With DFT-PBE, we obtain for tungsten digermanide (WGe$_2$) (space group I4/mmm) (3 GPa) (remark: without LO-TO splitting) an ω$_{max}$(Γ) of 267 1/cm.

Calculations on h-magnesium oxide (space group P6$_3$/mmc) with DFT-PBEsol (remark: without LO-TO splitting) yield an ω$_{max}$(Γ) of 538 1/cm. Measurements on MgO (rocksalt, Fm-3m) find a highest zone-centre phonon of 401 cm⁻¹ (powder, IR absorption).

With DFT-PBEsol, we obtain for HfVCN (space group R3m) (remark: without LO-TO splitting) an ω$_{max}$(Γ) of 684 1/cm.

Calculations on CaF2-type nickel disilicide (1.5 GPa) with DFT-PBE (remark: without LO-TO splitting) yield an ω$_{max}$(Γ) of 318 1/cm.

With SevenNet-l3i5 (machine-learned potential), we obtain for EuPd2PAs (space group P4mm) (remark: without LO-TO splitting) an ω$_{max}$(Γ) of 291 1/cm.

Calculations on Cu$_4$GaAsO$_8$ (space group I-4m2) with PET-OMat-S (machine-learned potential) (remark: without LO-TO splitting) yield an ω$_{max}$(Γ) of 688 1/cm.

Calculations on the Nb-Mo compound NbMo$_3$ (space group Cmmm) with WC (remark: without LO-TO splitting) yield an ω$_{max}$(Γ) of 263 1/cm.

With GFN1-xTB (tight binding), we obtain for SnGe$_9$ (tin germanide) (space group Imm2) (remark: without LO-TO splitting) an ω$_{max}$(Γ) of 238 1/cm.

With MACE-MPA-0 (machine-learned potential), we obtain for the Pt-Al compound Pt$_2$Al$_3$ (space group P-3m1) (-2.4% equibiaxial strain in (0001), other strain components zero) (remark: without LO-TO splitting) an ω$_{max}$(Γ) of 368 1/cm.

Calculations on GaScO$_3$ (gallium scandium oxide) (space group R-3c) with MACE-MPA-0 (machine-learned potential) (remark: without LO-TO splitting) yield an ω$_{max}$(Γ) of 627 1/cm.

With PET-MAD-S 1.6 (machine-learned potential), we obtain for dicesium trisulfide (Cs$_2$S$_3$) (space group Cmc2$_1$) (remark: without LO-TO splitting) an ω$_{max}$(Γ) of 452 1/cm.

Calculations on SrHfAs$_6$ (strontium hafnium arsenide) (space group Cm) with PET-MAD-S 1.6 (machine-learned potential) (remark: without LO-TO splitting) yield an ω$_{max}$(Γ) of 258 1/cm.

Calculations on Ga2TeSe (space group R3m) with PBE+D3(BJ) (remark: without LO-TO splitting) yield an ω$_{max}$(Γ) of 292 1/cm.

With DFT-PBEsol, we obtain for Nb$_3$Al$_3$C$_5$ (niobium aluminum carbide) (space group P6$_3$/mmc) (remark: without LO-TO splitting) an ω$_{max}$(Γ) of 888 1/cm.

Calculations on MgHgHF3 (space group Cmcm) with SevenNet-0 (machine-learned potential) (remark: without LO-TO splitting) yield an ω$_{max}$(Γ) of 2277 1/cm.

Calculations on Li2PbO2 (space group P212121) with DFT-PBEsol (remark: without LO-TO splitting) yield an ω$_{max}$(Γ) of 576 1/cm.

Calculations on NaYC$_2$O$_6$ (space group C2) with MACE-MPA-0 (machine-learned potential) (remark: without LO-TO splitting) yield an ω$_{max}$(Γ) of 1458 1/cm.

Calculations on BaSrTi2O6 (space group Imm2) with DFT-PBEsol (remark: without LO-TO splitting) yield an ω$_{max}$(Γ) of 793 1/cm.

Calculations on V$_5$Mn$_5$Si$_6$ (vanadium manganese silicide) (space group P31m) with MACE-MPA-0 (machine-learned potential) (remark: not the ground state; without LO-TO splitting) yield an ω$_{max}$(Γ) of 407 1/cm.

Calculations on Si4GeSn3 (space group Cm) with PET-OMat-S (machine-learned potential) (remark: without LO-TO splitting) yield an ω$_{max}$(Γ) of 400 1/cm.

With PBE+D3(BJ), we obtain for HfSSe (space group P3m1) (+2% [11-20] uniaxial strain) (remark: without LO-TO splitting) an ω$_{max}$(Γ) of 300 1/cm.

With PET-OMat-S (machine-learned potential), we obtain for YGa$_2$AlN$_4$ (yttrium gallium aluminum nitride) (space group P-42m) (remark: without LO-TO splitting) an ω$_{max}$(Γ) of 678 1/cm.

Calculations on B$_2$NP (space group R3m) (+3% equibiaxial strain in (0001), other strain components zero) with SevenNet-0 (machine-learned potential) (remark: without LO-TO splitting) yield an ω$_{max}$(Γ) of 895 1/cm.

With PW91, we obtain for hexagonal hafnium diboride (+2.4% equibiaxial strain in (0001), other strain components zero) (remark: without LO-TO splitting) an ω$_{max}$(Γ) of 704 1/cm.